Computed values

* Ga3SbNAs3 in Pmm2: r2SCAN meta-GGA density 5.512 g/cm³, mean distance to the nearest neighbour 2.344 Å, lattice constant a 3.835 Å, lattice constant b 3.837 Å, lattice constant c 11.66 Å, mean distance from the Sb site to its 4 nearest neighbours 2.759 Å
* Li3PO4 in P-3m1: r2SCAN+D3(BJ) density 2.481 g/cm³, mean distance to the nearest neighbour 1.669 Å, lattice constant a 6.024 Å, mean distance from the Li site to its 2 nearest neighbours 1.903 Å; vs observed: Li3PO4 (phase not stated): density = 2.45 g/cm³
* Cu5Sn in P2/m: r2SCAN meta-GGA density 9.188 g/cm³, mean distance to the nearest neighbour 2.546 Å, mean distance from Sn to its 12 nearest neighbours 2.693 Å
* TlSbF6 in R-3: r2SCAN meta-GGA density 5.660 g/cm³, mean distance to the nearest neighbour 2.030 Å, lattice constant c 7.719 Å, mean distance from the Sb site to its 6 nearest neighbours 1.898 Å; vs observed: c = 7.95 Å (powder X-ray diffraction)
* TaO2 in P-3m1: rVV10 density 9.188 g/cm³, mean distance to the nearest neighbour 2.101 Å, lattice constant a 3.091 Å, lattice constant c 4.651 Å, mean distance from the O site to its 3 nearest neighbours 2.101 Å; vs observed: TaO2 (phase not stated): density = 10 g/cm³ (tetragonal)
* Lu2SiGeS2 in P-4m2: r2SCAN meta-GGA density 7.398 g/cm³, mean distance to the nearest neighbour 2.657 Å, mean distance from Ge to its 4 nearest neighbours 2.588 Å, mean distance from Si to its 4 nearest neighbours 2.588 Å
* Rb2CsKAg4S4 in C2/m: HSE06 hybrid DFT density 4.499 g/cm³, mean distance to the nearest neighbour 2.856 Å, lattice constant a 21.22 Å, lattice constant b 4.393 Å, lattice constant c 7.642 Å, β of the conventional cell 110.8 °
* CoPdSn2 in P-3m1: r2SCAN meta-GGA density 9.120 g/cm³, mean distance to the nearest neighbour 2.614 Å, lattice constant a 3.957 Å, lattice constant c 5.408 Å, mean distance from the Pd site to its 8 nearest neighbours 2.725 Å
* Cu2ZnSnSe2S2 in Pmn21: r2SCAN meta-GGA density 5.170 g/cm³, mean distance to the nearest neighbour 2.347 Å, lattice constant a 7.765 Å, lattice constant b 6.802 Å, lattice constant c 6.485 Å, mean distance from S to its 4 nearest neighbours 2.348 Å
* Nb3S5Se in P3m1: r2SCAN+D3(BJ) density 4.816 g/cm³, mean distance to the nearest neighbour 2.485 Å, lattice constant a 3.354 Å, lattice constant c 18.33 Å, mean distance from the Nb site to its 6 nearest neighbours 2.493 Å
* Cs2AgRhCl6 in Fm-3m: r2SCAN meta-GGA density 4.330 g/cm³, mean distance to the nearest neighbour 2.661 Å, lattice constant a 10.19 Å, mean distance from the Ag site to its 6 nearest neighbours 2.711 Å
* In2AlGaN3As in Pm: r2SCAN meta-GGA density 5.904 g/cm³, mean distance to the nearest neighbour 2.068 Å, lattice constant a 5.885 Å, lattice constant b 3.399 Å, lattice constant c 6.241 Å, β of the conventional cell 92.98 °
* LiYRhSb in F-43m: r2SCAN meta-GGA density 7.332 g/cm³, mean distance to the nearest neighbour 2.867 Å, lattice constant a 6.622 Å, mean distance from the Y site to its 8 nearest neighbours 2.867 Å
* K2CN2 in C2/m: HSE06 hybrid DFT density 2.142 g/cm³, mean distance to the nearest neighbour 1.855 Å, lattice constant a 5.795 Å, lattice constant b 5.735 Å, lattice constant c 5.843 Å, β of the conventional cell 109.3 °; vs observed: a = 5.788, b = 5.703, c = 5.786 Å (powder X-ray diffraction, on the paper's own axes)
* LaLuNSeF in C2/m: r2SCAN meta-GGA density 6.919 g/cm³, mean distance to the nearest neighbour 2.409 Å, lattice constant a 14.02 Å, lattice constant b 3.862 Å, lattice constant c 10.08 Å, β of the conventional cell 131.5 °
* AgCuCdSiSe4 in I-4: r2SCAN meta-GGA density 5.441 g/cm³, mean distance to the nearest neighbour 2.404 Å, lattice constant a 5.832 Å, lattice constant c 11.27 Å, mean distance from the Cd site to its 4 nearest neighbours 2.688 Å